{"formula": "t-HfO₂", "xc": "PET-OMAD-S (machine-learned potential)", "B0 [GPa]": 182, "expt.": "HfO2 (PbCl2 type, Pnma): bulk modulus = 340 GPa"}
{"formula": "AlKSe₂", "sg": "C2", "xc": "r²SCAN", "V/N [Å3/atom]": 34.3}
{"formula": "Cd₂MgBeTeSe₃", "sg": "Cm", "xc": "PBEsol+D3", "harmonic mean of the directional hole effective masses [m_0]": 0.292}
{"formula": "Al₂InAsPSb", "sg": "C2", "xc": "N12", "V/N [Å3/atom]": 25.0}
{"formula": "Al₅Cu", "sg": "C2/m", "xc": "EAM (force field)", "shear modulus (VRH average) [GPa]": 36.13, "Young's modulus (Voigt–Reuss–Hill average) [GPa]": 96.21, "Poisson's ratio from the Hill-averaged bulk and shear moduli": 0.332, "aggregate compressional wave velocity VP [km s⁻¹]": 6.439, "vt (polycrystal) [km s⁻¹]": 3.233, "Debye temperature ΘD from the average sound velocity [K]": 429.4}
{"formula": "PdNi₃Fe₂", "sg": "P4/mmm", "xc": "LDA", "computed energy band gap [eV]": 0.00}
{"formula": "KCN", "sg": "Pmmn", "xc": "MACE-MPA-0 (machine-learned potential)", "remark": "doubtful: it relaxed to a cell whose proportions differ from the given one's by over 8%", "V/N [Å3/atom]": 23.0}
{"formula": "LaLiOSe", "sg": "P4/nmm", "xc": "r²SCAN", "V/N [Å3/atom]": 19.0}
{"formula": "Al₂PAs", "sg": "P2₁/m", "case": "in the Ga₂PAs lattice", "xc": "sX-LDA", "computed minimum direct band gap [eV]": 0.659}
{"formula": "W", "sg": "Im-3m", "xc": "r²SCAN", "DOS within ~0.2 eV of EF [states/eV per atom]": 0.399, "mean carrier speed at the Fermi energy [10⁵ m/s]": 8.564, "ħω_p (directional average) [eV]": 7.504, "mean ρ0 × λ over crystal directions [10⁻¹⁶ Ω m²]": 8.898, "expt.": "plasma energy = 6.2 eV (295 K, Drude fit); W (Im-3m): product of resistivity and mean free path = 10.1 10⁻¹⁶ Ω m² (film, by Fuchs' model, Fuchs-Sondheimer fit of resistivity against thickness)"}
{"formula": "CdMgO₂", "sg": "I-42d", "xc": "r²SCAN", "harmonic mean of the directional hole effective masses [m_0]": 1.022, "energy relative to the R-3m phase [meV/atom]": 52.56}
{"formula": "D022 Ni₃Mo", "xc": "r²SCAN", "lowest optical phonon frequency at Γ (imaginary shown as negative) [cm^-1]": 195.0}
{"formula": "Zn₄CaSe₄Te", "sg": "Imm2", "case": "shear strain of +4.5% between the [100] and [010] directions", "xc": "r²SCAN", "⟨dNN⟩ [angstrom]": 2.530, "shortest Ca nearest-neighbour distance [angstrom]": 2.798, "longest Ca–neighbour distance in the first coordination sphere [angstrom]": 2.800}
{"formula": "Ga₄InAs₂Sb₃", "sg": "R3m", "case": "under uniaxial strain of +0.75% in the [0001] direction", "xc": "r²SCAN", "lattice parameter a [angstrom]": 4.266, "c-axis length [angstrom]": 52.69, "density ρ [g/cm³]": 5.453, "⟨dNN⟩ [angstrom]": 2.567, "shortest In nearest-neighbour distance [angstrom]": 2.632, "longest In–neighbour distance in the first coordination sphere [angstrom]": 2.849}
{"formula": "AuBa₂Sb", "sg": "Fm-3m", "xc": "WC", "computed energy band gap [eV]": 0.60}
{"formula": "InGa3NAs3", "sg": "Pm", "case": "+3% biaxial strain in the (010) plane", "xc": "HSE", "computed energy band gap [eV]": 0.00}
{"formula": "GaZn₂Ti₃", "sg": "P4/mmm", "case": "ε_biax = -0.75% in the (001) plane", "xc": "HISS", "V/N [Å3/atom]": 15.2}
{"formula": "AlInSe₃", "sg": "C2/m", "case": "pressure: 1.5 GPa", "xc": "r2SCAN0", "computed minimum direct band gap [eV]": 2.468}
{"formula": "LuRb₂SbTe₄", "sg": "P2/m", "xc": "optB88-vdW", "remark": "doubtful", "me* [m_0]": 0.20}
{"formula": "CuAu₂PS₄", "sg": "I-4", "xc": "HSE", "computed energy band gap [eV]": 1.37}
{"formula": "In₃PAsSb", "sg": "C222₁", "xc": "AM05", "V/N [Å3/atom]": 29.4}
{"formula": "TlBi₂O₄F", "sg": "C2/m", "case": "in the Bi₂InO₄F lattice", "xc": "HSE", "computed minimum direct band gap [eV]": 2.848}
{"formula": "ZnAgPd", "sg": "I4mm", "xc": "AM05", "DOS within ~0.2 eV of EF [states/eV per atom]": 0.264, "mean carrier speed at the Fermi energy [10⁵ m/s]": 9.474}
{"formula": "Pd₄Ba₄Te₃Se", "sg": "Imm2", "xc": "BEEF-vdW", "computed energy band gap [eV]": 0.00}
{"formula": "NaCa2PO", "sg": "P4/mmm", "xc": "GGA-PBEsol", "remark": "without LO-TO splitting", "highest-frequency Γ mode without LO–TO splitting [cm^-1]": 492}
{"formula": "CdSb-type ZnAs", "xc": "GGA-PBEsol", "remark": "without LO-TO splitting", "highest-frequency Γ mode without LO–TO splitting [cm^-1]": 252}
{"formula": "TiZrCl₄F₂", "sg": "I4/mmm", "xc": "PBEsol+DMFT", "largest local d moment surviving at long times in the paramagnet [μ_B]": 1.921, "largest unscreened (instantaneous) d-shell local moment [μ_B]": 2.059}
{"formula": "Sn₂HfO₆", "sg": "P-31m", "xc": "r²SCAN", "V/N [Å3/atom]": 12.1}
{"formula": "VB", "sg": "Pnma", "case": "on the lattice of MnB", "xc": "GGA-PBEsol", "DOS within ~0.2 eV of EF [states/eV per atom]": 0.225}
{"formula": "YLaSbO₂", "sg": "I4mm", "xc": "r²SCAN", "ΔEf [eV/atom]": -2.95}
{"formula": "LaAcCs₂Se₄", "sg": "P2/m", "xc": "r²SCAN", "remark": "without LO-TO splitting", "highest-frequency Γ mode without LO–TO splitting [cm^-1]": 151}
{"formula": "InFeLa₃", "sg": "P4mm", "xc": "r2SCAN+rVV10", "DOS within ~0.2 eV of EF [states/eV per atom]": 0.803}